{"formula": "NaCl-type BrNa", "xc": "LDA", "volume per atom [Å³/atom]": 24.3, "observed": "volume = 26.65 Å³/atom (305 K, diffraction)"}
{"formula": "AlGa6Sb7", "sg": "No. 146", "xc": "SevenNet-l3i5 (machine-learned potential)", "single-crystal elastic constant C44 [GPa]": 15.40}
{"formula": "InMoS8SnY", "sg": "No. 119", "xc": "PBEsol", "remark": "doubtful", "DOS near E_F (about ±0.4 eV) [states/eV per atom]": 0.197}
{"formula": "tetragonal HfO2", "case": "+2% biaxial strain in the (001) plane, other dimensions held", "xc": "PET-OMat-S (machine-learned potential)", "lowest zone-center optical phonon frequency (negative if imaginary) [cm⁻¹]": -52.91}
{"formula": "FeMn3NiPd3", "sg": "No. 44", "xc": "PBEsol", "remark": "not the ground state", "first-shell Mn bond distance (max.) [Å]": 2.776}
{"formula": "ordered Ga0.8Al0.2N", "sg": "No. 12", "xc": "MACE-MPA-0 (machine-learned potential)", "volume per atom [Å³/atom]": 9.5}
{"formula": "Li3Pb", "sg": "No. 225", "xc": "PBE", "bulk modulus B_0 [GPa]": 26}
{"formula": "ilmenite-type O3SnZn", "xc": "PET-MAD-S 1.6 (machine-learned potential)", "volume per atom [Å³/atom]": 11.4}
{"formula": "Al2CuNi", "sg": "No. 123", "xc": "PBEsol", "remark": "without LO-TO splitting", "highest-frequency Γ mode without LO–TO splitting [cm⁻¹]": 364}
{"formula": "FeInO3", "sg": "No. 63", "xc": "PBE+U", "largest on-site spin moment [Bohr magnetons]": 4.240}
{"formula": "CuSi2Zr", "sg": "No. 129", "xc": "r2SCAN", "volume per atom [Å³/atom]": 15.5}
{"formula": "GeSi3C4", "sg": "P3m1", "case": "+0.75% uniaxial strain along [0001]", "xc": "GLLB-SC", "calculated smallest direct gap [eV]": 4.575}
{"formula": "BaO6SrTiZr", "sg": "No. 85", "xc": "SevenNet-0+D3(BJ) (machine-learned potential)", "formation energy per atom [eV/atom]": -3.29}
{"formula": "InGaN2", "sg": "P3m1", "case": "+1.5% biaxial strain in the (11-20) plane", "xc": "AM05", "volume per atom [Å³/atom]": 13.9}
{"formula": "N5Nb2Ta2V", "sg": "No. 12", "case": "at 9 GPa", "xc": "PBEsol", "a [Å]": 10.07, "b-axis length [Å]": 3.022, "lattice parameter c [Å]": 7.459, "density [g/cm^3]": 11.21, "mean distance to the closest neighbouring atom [Å]": 2.109, "minimum distance from Ta to its nearest neighbors [Å]": 2.093}
{"formula": "ordered Ge1.5Si1.5N4", "sg": "No. 6", "xc": "LDA", "volume per atom [Å³/atom]": 11.3}
{"formula": "HfPtSi2", "sg": "No. 31", "case": "-1.2% biaxial strain in the (001) plane", "xc": "PET-OMAD-S (machine-learned potential)", "volume per atom [Å³/atom]": 15.0}
{"formula": "Au2LaSi2", "sg": "No. 139", "xc": "PBE", "a [Å]": 4.387, "lattice parameter c [Å]": 10.29, "density [g/cm^3]": 9.874, "mean distance to the closest neighbouring atom [Å]": 2.651, "observed": "a = 4.337, c = 10.18 Å (diffraction)"}
{"formula": "IrMn2Pd", "sg": "No. 123", "xc": "r2SCAN", "volume per atom [Å³/atom]": 14.5}
{"formula": "Zr4Ti2NbN7", "sg": "R-3m", "case": "-1% biaxial strain in the (0001) plane", "xc": "PBE", "calculated band-gap energy [eV]": 0.00}
{"formula": "WRu4Ir", "sg": "Amm2", "xc": "revTPSS", "DOS near E_F (about ±0.2 eV) [states/eV per atom]": 0.815}
{"formula": "Ba3HfO9Zr2", "sg": "No. 65", "case": "+1% biaxial strain in the (001) plane", "xc": "HSE06@PBE", "calculated smallest direct gap [eV]": 5.241}
{"formula": "TaHfSi", "sg": "P3212", "xc": "PET-OMat-S (machine-learned potential)", "lowest zone-center optical phonon frequency (negative if imaginary) [cm⁻¹]": 58.83}
{"formula": "CsAg2In2As3", "sg": "P-4m2", "case": "+1.5% biaxial strain in the (001) plane", "xc": "SevenNet-0 (machine-learned potential)", "lowest zone-center optical phonon frequency (negative if imaginary) [cm⁻¹]": 13.31}